* sodium bromate (#198): DFT-r2SCAN G (polycrystalline average) 19.3 GPa, isotropic Young's modulus 48.5 GPa, elastic stiffness coefficient c11 63.9 GPa, elastic stiffness coefficient c12 18.2 GPa, elastic stiffness coefficient c13 18.2 GPa, elastic stiffness coefficient c33 63.9 GPa [lab value: shear modulus = 16.69 GPa (cubic, single crystal, 300 K, Hill average of single-crystal constants, adiabatic, ultrasonic pulse), C11 = 54.5 GPa (cubic, single crystal, 298 K), C12 = 17 GPa (single crystal, 298 K, ultrasonic)]
* L12 ZrRh3 (Pm-3m): DFT-PBEsol G (polycrystalline average) 126 GPa, isotropic Young's modulus 321 GPa, ν (polycrystalline) 0.276, elastic stiffness coefficient c11 355 GPa, elastic stiffness coefficient c12 181 GPa, elastic stiffness coefficient c13 181 GPa
* naquite (iron monosilicide): OFR2 G (polycrystalline average) 158 GPa, isotropic Young's modulus 390 GPa, ν (polycrystalline) 0.230, elastic stiffness coefficient c11 430 GPa, elastic stiffness coefficient c12 145 GPa, elastic stiffness coefficient c13 145 GPa [lab value: shear modulus = 116.5 GPa (ultrasonic interferometry with synchrotron X-rays), Young's modulus = 310 GPa, C11 = 316.7 GPa (single crystal, 300 K), C12 = 112.9 GPa (single crystal, 292.8 K, ultrasonic pulse-echo)]
* AlB2-type hafnium diboride: HSEsol G (polycrystalline average) 273 GPa, isotropic Young's modulus 613 GPa, ν (polycrystalline) 0.122, elastic stiffness coefficient c11 658 GPa, elastic stiffness coefficient c12 63.4 GPa, elastic stiffness coefficient c13 125 GPa [lab value: shear modulus = 223 GPa (ceramic), Young's modulus = 480 GPa (hexagonal), Poisson's ratio = 0.12 (polycrystal)]
* B2 TmCd: r2SCAN+D4 G (polycrystalline average) 33.4 GPa, isotropic Young's modulus 86.2 GPa, ν (polycrystalline) 0.289, elastic stiffness coefficient c11 90.5 GPa, elastic stiffness coefficient c12 56.9 GPa, elastic stiffness coefficient c13 56.9 GPa
* L12 Cu3Au (#221): HSEsol G (polycrystalline average) 49.0 GPa, isotropic Young's modulus 133 GPa, ν (polycrystalline) 0.358, elastic stiffness coefficient c11 189 GPa, elastic stiffness coefficient c12 139 GPa, elastic stiffness coefficient c13 139 GPa [lab value: C11 = 190.7 GPa (fcc, single crystal, ordered), C12 = 138.3 GPa (single crystal); Cu3Au (fcc, Fm-3m): Young's modulus = 114.74 GPa (polycrystal)]
* NaCl-type sodium bromide: DFT-PBEsol G (polycrystalline average) 12.2 GPa, isotropic Young's modulus 30.7 GPa, ν (polycrystalline) 0.262, elastic stiffness coefficient c11 45.5 GPa, elastic stiffness coefficient c12 9.5 GPa, elastic stiffness coefficient c13 9.5 GPa [lab value: shear modulus = 11 GPa (cubic, 293 K, polycrystalline average calculated from single-crystal elastic data), Young's modulus = 28 GPa (cubic, polycrystal, 293 K), Poisson's ratio = 0.26 (cubic, polycrystal, 293 K), C11 = 38.7 GPa (rock-salt, single crystal, 293 K), C12 = 9.7 GPa (rock-salt, single crystal, 293 K)]
* Bi2Ga4O9 (Pbam): rVV10 G (polycrystalline average) 48.8 GPa, isotropic Young's modulus 124 GPa, ν (polycrystalline) 0.270, elastic stiffness coefficient c11 118 GPa, elastic stiffness coefficient c12 68.3 GPa, elastic stiffness coefficient c13 53.6 GPa
* rhombohedral antimony(III) telluride (#166): DFT (LDA) G (polycrystalline average) 27.7 GPa, isotropic Young's modulus 68.6 GPa, ν (polycrystalline) 0.239, elastic stiffness coefficient c11 87.2 GPa, elastic stiffness coefficient c12 21.5 GPa, elastic stiffness coefficient c13 30.8 GPa [lab value: shear modulus = 18 GPa (polycrystal, 300 K, resonant ultrasound), Young's modulus = 45 GPa (polycrystal, 300 K, resonant ultrasound)]
* rock-salt ZrC (Fm-3m): optB86b-vdW G (polycrystalline average) 167 GPa, isotropic Young's modulus 404 GPa, ν (polycrystalline) 0.207, elastic stiffness coefficient c11 486 GPa, elastic stiffness coefficient c12 102 GPa, elastic stiffness coefficient c13 102 GPa [lab value: shear modulus = 170 GPa (single crystal), Young's modulus = 388 GPa (polycrystal, 298 K), Poisson's ratio = 0.191, C11 = 472 GPa (rock salt, single crystal), C12 = 98.7 GPa (cubic, single crystal, 298 K)]
* YIG (YIG): PBE0 G (polycrystalline average) 79.0 GPa, isotropic Young's modulus 204 GPa, ν (polycrystalline) 0.294, elastic stiffness coefficient c11 271 GPa, elastic stiffness coefficient c12 112 GPa, elastic stiffness coefficient c13 112 GPa [lab value: shear modulus = 78.33 GPa (garnet, cubic, 293 K, Hill average of single-crystal constants, ultrasonic pulse), Young's modulus = 201.7 GPa (garnet, 296 K, Hill average of single-crystal stiffnesses), Poisson's ratio = 0.295 (garnet, 298 K, Hill average of single-crystal stiffnesses), C11 = 268.5 GPa (garnet), C12 = 107.7 GPa (garnet, single crystal, 298 K)]
* sodium magnesium fluoride (#62): revPBE+D3 G (polycrystalline average) 42.2 GPa, isotropic Young's modulus 105 GPa, ν (polycrystalline) 0.242, elastic stiffness coefficient c11 130 GPa, elastic stiffness coefficient c12 38.8 GPa, elastic stiffness coefficient c13 45.7 GPa [lab value: shear modulus = 46.7 GPa (perovskite, 298 K, Voigt-Reuss-Hill average)]
* PrAlO3 (R-3c): PBE0 G (polycrystalline average) 124 GPa, isotropic Young's modulus 310 GPa, ν (polycrystalline) 0.248, elastic stiffness coefficient c11 371 GPa, elastic stiffness coefficient c12 139 GPa, elastic stiffness coefficient c13 99.2 GPa
* Cu3SbSe4 (I-42m): PBE+D3 G (polycrystalline average) 20.2 GPa, isotropic Young's modulus 55.0 GPa, ν (polycrystalline) 0.363, elastic stiffness coefficient c11 84.3 GPa, elastic stiffness coefficient c12 58.8 GPa, elastic stiffness coefficient c13 58.3 GPa [lab value: shear modulus = 19 GPa (298 K), Young's modulus = 53 GPa (298 K), Poisson's ratio = 0.3 (polycrystal, 96.6% dense, 295 K, from measured sound velocities)]
* alpha-strontium orthophosphate (#166): optB86b-vdW G (polycrystalline average) 49.7 GPa, isotropic Young's modulus 127 GPa, ν (polycrystalline) 0.278, elastic stiffness coefficient c11 157 GPa, elastic stiffness coefficient c12 63.1 GPa, elastic stiffness coefficient c13 54.6 GPa
* MgAl2O4 spinel (Fd-3m): rev-vdW-DF2 G (polycrystalline average) 99.6 GPa, isotropic Young's modulus 254 GPa, ν (polycrystalline) 0.274, elastic stiffness coefficient c11 264 GPa, elastic stiffness coefficient c12 149 GPa, elastic stiffness coefficient c13 149 GPa [lab value: shear modulus = 109 GPa (spinel), Young's modulus = 238 GPa (spinel, ceramic, 298 K), Poisson's ratio = 0.26 (spinel, polycrystal), C11 = 282.9 GPa (cubic, single crystal, 298 K), C12 = 155.4 GPa (cubic, single crystal, 298 K)]
* ceria (CeO2) (Fm-3m): DFT-PBE G (polycrystalline average) 70.2 GPa, isotropic Young's modulus 186 GPa, ν (polycrystalline) 0.322, elastic stiffness coefficient c11 332 GPa, elastic stiffness coefficient c12 94.7 GPa, elastic stiffness coefficient c13 94.7 GPa [lab value: shear modulus = 82.7 GPa (cubic fluorite, ceramic, ultrasonic shear sound speed and XRD density), Young's modulus = 200 GPa (ceramic, 297 K), Poisson's ratio = 0.311 (cubic), C11 = 403 GPa (fluorite, single crystal, 298 K), C12 = 105 GPa (Brillouin scattering)]
* C15 ZrMo2 (#227): SCAN G (polycrystalline average) 57.4 GPa, isotropic Young's modulus 157 GPa, ν (polycrystalline) 0.369, elastic stiffness coefficient c11 262 GPa, elastic stiffness coefficient c12 168 GPa, elastic stiffness coefficient c13 168 GPa [lab value: shear modulus = 66.1 GPa (C15 Laves, polycrystal, corrected for porosity, sample contains 5% Mo, pulse-echo ultrasound)]
* bertrandite Be4Si2O7(OH)2: LAK G (polycrystalline average) 80.4 GPa, isotropic Young's modulus 182 GPa, ν (polycrystalline) 0.134, elastic stiffness coefficient c11 237 GPa, elastic stiffness coefficient c12 16.4 GPa, elastic stiffness coefficient c13 30.3 GPa
* filled skutterudite PrFe4P12: revPBE+D3 G (polycrystalline average) 131 GPa, isotropic Young's modulus 317 GPa, ν (polycrystalline) 0.206, elastic stiffness coefficient c11 371 GPa, elastic stiffness coefficient c12 83.8 GPa, elastic stiffness coefficient c13 83.8 GPa
* chalcopyrite CuGaTe2 (I-42d): r2SCAN0 G (polycrystalline average) 29.0 GPa, isotropic Young's modulus 74.2 GPa, ν (polycrystalline) 0.278, elastic stiffness coefficient c11 80.5 GPa, elastic stiffness coefficient c12 42.0 GPa, elastic stiffness coefficient c13 43.5 GPa [lab value: Young's modulus = 60.4 GPa (chalcopyrite, ultrasound)]
* γ-titanium aluminide: revPBE G (polycrystalline average) 68.4 GPa, isotropic Young's modulus 170 GPa, ν (polycrystalline) 0.242, elastic stiffness coefficient c11 195 GPa, elastic stiffness coefficient c12 56.1 GPa, elastic stiffness coefficient c13 80.4 GPa [lab value: TiAl (L1_0 (gamma), P4/mmm): Young's modulus = 174.1 GPa (polycrystal, 298 K, single-phase, composition off-stoichiometric, electropolished, tensile test); TiAl (γ, P4/mmm): shear modulus = 75.7 GPa (298 K), Poisson's ratio = 0.238]
* niobium tin carbide MAX phase: LAK G (polycrystalline average) 79.0 GPa, isotropic Young's modulus 203 GPa, ν (polycrystalline) 0.284, elastic stiffness coefficient c11 243 GPa, elastic stiffness coefficient c12 88.6 GPa, elastic stiffness coefficient c13 124 GPa [lab value: Young's modulus = 216 GPa]
* rhodochrosite (manganese(II) carbonate) (#167): r2SCAN+U G (polycrystalline average) 47.2 GPa, isotropic Young's modulus 124 GPa, ν (polycrystalline) 0.313, elastic stiffness coefficient c11 216 GPa, elastic stiffness coefficient c12 91.6 GPa, elastic stiffness coefficient c13 74.2 GPa [lab value: C11 = 224 GPa (Brillouin scattering), C12 = 93 GPa (Brillouin scattering), C13 = 76 GPa (Brillouin scattering)]